How well do first-principles methods describe tetragonal KCrF3?

Curie-Weiss temperature. Calculations give 125 K with r2SCAN+U and 133 K with r2SCAN+U fit to orders. Experiment gives 2.7 K (magnetic susceptibility) and 5 K (tetragonally distorted perovskite).

Volume. Calculations give 14 Å³/atom with GGA-PBEsol, 14.33 Å³/atom with r2SCAN+rVV10, 14.67 Å³/atom with r2SCAN+U, 15.4 Å³/atom with GGA-PBE, 14.4 Å³/atom with r2SCAN+U+rVV10, 13.85 Å³/atom with vdW-DF-C09 and 14.59 Å³/atom with r²SCAN. Measurements give 14.69 Å³/atom (diffraction).

Lattice constant c. Calculations give 8.242 Å with GGA-PBEsol. In the lab it is 8.023 Å (tetragonal perovskite, 300 K, neutron powder diffraction), 8.02 Å (tetragonal distorted perovskite) and 8.022 Å (diffraction).

Néel temperature. Calculations give 95 K with r2SCAN+U. Experiment gives 46 K (magnetic susceptibility).

Lattice constant a. Calculations give 5.828 Å with GGA-PBEsol. Measurements give 4.274 Å (tetragonal distorted perovskite).